DFT results

- ZrMnGe in P-62m, spins up-up-down: MS-PBEl (remark: doubtful) relative total energy (ferromagnetic start = 0) 157.5 meV per Mn atom
- cubic SeO$_{2}$ (selenious anhydride) in Fm-3m: r²SCAN+D3(BJ) Hill-averaged shear modulus G$_{H}$ 61.85 GPa, VRH-averaged elastic modulus E 167.4 GPa, ΔE (vs. P1 phase) 719.0 meV/atom, polycrystalline Poisson's ratio ν (Hill average) 0.353, v$_{L}$ (polycrystal) 6.867 km s⁻¹
- Pt5Rh2Al7 in Cmmm: BEEF-vdW volume per atom 14.5 Å³/atom
- trigonal NaLi$_{2}$AcP$_{2}$ in P-3m1, +1.6% uniaxial strain along [0001]: r²SCAN median of the optical transition energies 4.353 eV
- triclinic C$_{8}$H$_{9}$N$_{3}$O$_{2}$Se$_{2}$ in P-1: HSE06+D3(BJ) calculated bandgap energy 3.31 eV
- monoclinic Pb$_{4}$BiSbBr$_{2}$ in P2/m: SevenNet-l3i5 (machine-learned potential) volume per atom 35.3 Å³/atom
- Mn3Al in P63/mmc: r²SCAN+rVV10 (remark: not the ground state; doubtful) M$_{orb}$ for the most magnetic atomic species 0.002 Bohr magnetons
- orthorhombic Se (elemental selenium) in C222$_{1}$, -0.5% uniaxial strain along [100]: evGW0@r²SCAN calculated direct band gap 2.183 eV [experiment: unstrained Se (P3221): smallest direct gap 1.95 eV (at an unstated temperature)]
- triclinic ordered Ta$_{1.5}$Nb$_{0.5}$Ru in P1: HISS (remark: doubtful: the cells may differ in a second way, such as a distortion that only some of them made, so their differences needn't come from the stated change) DOS within ~0.4 eV of E$_{F}$ 0.491 states/eV per atom
- tetragonal LuGaSn$_{2}$ in P4/nmm: PET-OMAD-S (machine-learned potential) formation energy -0.44 eV/atom
- monoclinic MnFe$_{8}$Pt$_{3}$ in P2/m: HSE06 (remark: not the ground state) total magnetic moment per atom 2.53 Bohr magnetons per atom
- orthorhombic Sn$_{3}$GeSi$_{2}$ in C222: PET-OMat-S (machine-learned potential) Hill-averaged shear modulus G$_{H}$ 32.69 GPa, VRH-averaged elastic modulus E 79.99 GPa, highest zone-center phonon frequency of the computed cell 326.9 cm-1, relative energy vs. I-4m2 ordering -0.116 meV/atom, polycrystalline Poisson's ratio ν (Hill average) 0.223, empirical Vickers hardness estimate 4.936 GPa